{"formula": "orthorhombic CHf3N3Zr", "sg": "Pmmm", "xc": "PBEsol", "remark": "without LO-TO splitting", "ω_max(Γ) [cm^-1]": 612}
{"formula": "zinc-blende CoN", "xc": "PET-OMAD-S (machine-learned potential)", "remark": "without LO-TO splitting", "ω_max(Γ) [cm^-1]": 622}
{"formula": "trigonal Cd7MgSSe7", "sg": "P3m1", "xc": "PBEsol", "remark": "without LO-TO splitting", "ω_max(Γ) [cm^-1]": 299}
{"formula": "ZrAl3-type InPd3", "case": "biaxial ε∥ = +2%, (100) plane", "xc": "PBEsol", "remark": "without LO-TO splitting", "ω_max(Γ) [cm^-1]": 201}
{"formula": "hexagonal GaPtZr", "sg": "P6_3/mmc", "xc": "HSE06", "remark": "without LO-TO splitting", "ω_max(Γ) [cm^-1]": 260}
{"formula": "rhombohedral CdMg2S2Se", "sg": "R3m", "case": "under 4 GPa", "xc": "PBEsol", "remark": "without LO-TO splitting", "ω_max(Γ) [cm^-1]": 365}
{"formula": "orthorhombic CoHf2Sn3", "sg": "Cmmm", "xc": "HSE06", "remark": "without LO-TO splitting", "ω_max(Γ) [cm^-1]": 224}
{"formula": "In4GaSb5", "sg": "R3m", "xc": "PBEsol", "remark": "without LO-TO splitting", "ω_max(Γ) [cm^-1]": 202}
{"formula": "Li2Ba2ZrS5", "sg": "C2/m", "case": "-0.5% biaxial strain in the (001) plane", "xc": "PBEsol", "remark": "without LO-TO splitting", "ω_max(Γ) [cm^-1]": 462}
{"formula": "hexagonal MoSe4Zr", "sg": "P-6m2", "case": "in the TiMoSe4 lattice", "xc": "r²SCAN+rVV10", "remark": "without LO-TO splitting", "ω_max(Γ) [cm^-1]": 341}
{"formula": "tetragonal BiO2Y2", "sg": "I4/mmm", "case": "under uniaxial strain of +4.5% in the [100] direction", "xc": "HISS", "remark": "without LO-TO splitting", "ω_max(Γ) [cm^-1]": 544}
{"formula": "monoclinic PS3Zn", "sg": "C2/m", "experimental value": "highest zone-centre phonon = 577.8 cm⁻¹ (295 K, Raman)", "xc": "PET-MAD-S 1.6+D3(BJ) (machine-learned potential)", "remark": "without LO-TO splitting", "ω_max(Γ) [cm^-1]": 545}
{"formula": "hexagonal GaNiO3", "sg": "P6_3/mmc", "case": "biaxial ε∥ = +0.5%, (11-20) plane", "xc": "r2SCAN", "remark": "without LO-TO splitting", "ω_max(Γ) [cm^-1]": 752}
{"formula": "monoclinic Ni2O7PTa", "sg": "Cm", "xc": "HISS", "remark": "not the ground state; without LO-TO splitting", "ω_max(Γ) [cm^-1]": 1151}
{"formula": "trigonal PtZn2", "sg": "P-3m1", "xc": "vdW-DF-C09", "remark": "without LO-TO splitting", "ω_max(Γ) [cm^-1]": 192}
{"formula": "rhombohedral Hg2Mg2S3Se", "sg": "R3m", "xc": "MACE-MPA-0 (machine-learned potential)", "remark": "without LO-TO splitting", "ω_max(Γ) [cm^-1]": 335}